Simulation summary

Calculations on Mn substituting for Li in LiGaO2 in Pna21 (1 in 8) with DFT (r2SCAN) (remark: doubtful: the moment doesn't fit the electron count, so bands are partly filled on this k-mesh) yield a computed largest gap near EF of 2.022 eV and a computed E_gap (HOMO-LUMO) of 0.000 eV. As measured, LiGaO2 (Pna21) has an optical gap of 5.6 eV (at an unstated temperature, on a sample made by ion exchange).

Calculations on rutile ZnF2 in P42/mnm, #136 with TPSS yield a computed lowest direct band-gap energy E_dir of 3.749 eV. Experimentally, it has a band gap of 7.0 eV.

With PET-OMat-S (machine-learned potential), we obtain for the (110) face of Ta-Nb-Ru compound TaNbRu2 in P4/mmm, #123 (d_slab = 4.3 Å) a surface formation energy of 2.31 J m-2.

With DFT-PBE, we obtain for the (11-20) surface of Ge3Sn in R3m (8.5 Å film, hydrogen-capped) a film thickness t between the outermost non-hydrogen atom centers of 6.497 Å and a smallest separation between two non-hydrogen atoms of 2.477 Å.

With PBE+D4, we obtain for substitutional P on the S site (site 3 of 4) in Cu5ZnS4Te2 in P3m1, #156 (dopant: P, 25%) a mean density of states in a window of roughly ±0.4 eV centred on EF of 0.448 states/eV per atom.

Calculations on the (010) face of zirconium titanium oxide ZrTiO4 in P21212, #18 (d_slab = 7.7 Å) with DFT-PBEsol yield an ionization potential (IP) of 6.30 eV.

Calculations on β-Sn in I41/amd with DFT-PBEsol yield a mean density of states in a window of roughly ±0.2 eV centred on EF of 0.471 states/eV per atom and an average Fermi velocity of 12.90 10⁵ m/s.

Calculations on substitutional Au on the Pt site in AuCd-type MoPt (dopant: Au, 25%) with DFT-PBEsol (remark: doubtful: the average over energy may be far from the value at the Fermi level itself, and can even change the other way) yield a mean density of states in a window of roughly ±0.4 eV centred on EF of 0.706 states/eV per atom.